Calculated properties

Q: What does PBE give for TaNb2VO10 (No. 6) ([010] axis strained uniaxially by +2.4%)?
A: The volume is 14 Å³/atom.

Task: estimate the PBEsol result for Ni3Au (No. 166) (shear strain of +0.75% between the [1-100] and [11-20] directions).
Answer: density of states within about 0.2 eV of the Fermi level 1.504 states/eV per atom, mean Fermi velocity 2.311 10⁵ m/s, spin polarisation near the Fermi level -75.35 %, largest spin moment on one atom 0.666 μB, energy relative to the unstrained cell 0.159 meV/atom and shear stress 0.559 GPa

Task: estimate the PBEsol result for cubic LaH2 (relaxed from I4/mmm).
Answer: density 5.352 g/cm³, mean distance to the nearest neighbour 2.421 Å, lattice constant a 5.592 Å and shortest distance from La to another atom 2.421 Å
When LaH2 (Fm-3m) is measured, the density is 5.14 g/cm³ (fcc) and a = 5.667 Å (fluorite, X-ray diffraction).

Q: What does PBEsol give for SnGe2Se3 (No. 156)?
A: The bulk modulus is 50 GPa.

Q: What does PBEsol give for Ni4Cd3Si3 (No. 6) (+1.6% biaxial strain parallel to (100))?
A: The longest distance from Cd to its first shell of neighbours is 3.143 Å and the strain normal to the (100) plane is -1.623 %.

Task: estimate the SevenNet-0 (machine-learned potential) result for Ge3Si3N8 (No. 166) (+1.5% biaxial strain parallel to (0001)).
Answer: volume 10 Å³/atom

Task: estimate the rigid-ion Morse (force field) result for GeSi3O8 (No. 5) (+1% biaxial strain parallel to (100)).
Answer: volume 15 Å³/atom

Q: What does LDA give for B2TaNbO8 (No. 119) (remark: without LO-TO splitting)?
A: The top optical phonon is 1008 cm-1.

Task: estimate the MACE-MPA-0 (machine-learned potential) result for Cs2PbSnBr5Cl (Amm2).
Answer: energy of formation -1.5 eV/atom

Q: What does PBEsol give for SnSi2Ge3 (No. 119) (+1% biaxial strain parallel to (001))?
A: The lowest optical phonon at the zone centre (negative if imaginary) is 59.81 cm⁻¹.

Q: What does PW91 give for zinc-blende AlP?
A: The hole mass (harmonic mean over directions) is 0.339 m_e.

Q: What does PBEsol give for TiMoN (No. 156)?
A: The bulk modulus is 246 GPa.

Q: What does PBEsol give for BaSrTi2O6 (P4/mmm) (remark: doubtful: the cells may differ in a second way, such as a distortion that only some of them made, so their differences needn't come from the stated change)?
A: The energy relative to the Amm2 order is 4.264 meV/atom.

Q: What does PBE give for Cd6ZnSTe6 (Cm) (-0.5% biaxial strain in the (100) plane)?
A: The hole mass (harmonic mean over directions) is 0.162 m_e.

Q: What does PBE give for wurtzite CdS?
A: The volume is 26 Å³/atom.
Experiment gives it a volume of 25.12 Å³/atom (diffraction).

Task: estimate the PBEsol result for Fe2AsBr (R-3m) (remark: doubtful).
Answer: net moment 1.0 μB/atom